Computed values

Crystal	Symmetry	System	Method	Remark	Result	observed
zirconia	#62	-	PBE	-	mean atomic volume 21 Å³ per atom	ZrO2 (P21/c): volume = 11.74 Å³/atom (diffraction)
AlGa₅P₄As₂	#8	-	PBEsol	-	lowest Γ-point phonon frequency excluding acoustic modes (imaginary reported as negative) 70.84 cm⁻¹	-
Pb3HfNb2O9	Cmmm	+2.4% biaxial strain in the (001) plane, other dimensions held	r²SCAN	-	N(E) within ~0.4 eV of EF 0.314 states/eV per atom; average in-plane stress (tensile positive) 9.339 GPa	-
GeBiSb₃Te₇	#156	+1% (0001) biaxial strain	rev-vdW-DF2	-	strain component in the direction normal to (0001) -1.083 %	-
palladium disulfide	#61	-0.8% (001) biaxial strain	vdW-DF-C09	doubtful: it relaxed to a cell whose proportions differ from the given one's by over 8%	mean atomic volume 18 Å³ per atom	unstrained PdS2 (Pbca): volume = 18.99 Å³/atom (diffraction)
Hf2Zr3C5	R-3m	-	PBEsol	-	formation enthalpy -1.0 eV atom⁻¹	-
CoPdTe₂Se₂	#10	-	PET-OMat-S (machine-learned potential)	-	bulk modulus K 44 GPa	-
beta-beryllium oxide	-	+1% (001) biaxial strain	Tersoff (force field)	-	mean atomic volume 8 Å³ per atom	unstrained BeO (P42/mnm): volume = 6.97 Å³/atom (diffraction)